Simulation summary

cubic Yb3SbN (space group Pm-3m, no. 221) by r²SCAN+rVV10 -> cell volume per atom 21.2 A^3/atom
monoclinic Ni3PS4 (space group C2, no. 5) by DFT-r2SCAN -> cell volume per atom 16.0 A^3/atom
monoclinic GaAlO3 (space group C2/m, no. 12) by DFT-r2SCAN -> cell volume per atom 9.8 A^3/atom
cubic LaAu3 (space group Fm-3m, no. 225) by DFT-r2SCAN -> cell volume per atom 22.4 A^3/atom
tetragonal AgAlCl4 (space group I-4, no. 82) by r²SCAN+rVV10 -> cell volume per atom 26.6 A^3/atom
tetragonal MgSO4 (space group I41/amd, no. 141) by DFT-r2SCAN -> cell volume per atom 10.2 A^3/atom [experiment: MgSO4 (Pnma): volume 11.39 Å³/atom (300 K, diffraction)]
Sr2GaN2I (space group R-3m) by r²SCAN+rVV10 -> cell volume per atom 25.2 A^3/atom
monoclinic SnGeF4 (space group P21, no. 4) by rev-vdW-DF2 -> cell volume per atom 17.2 A^3/atom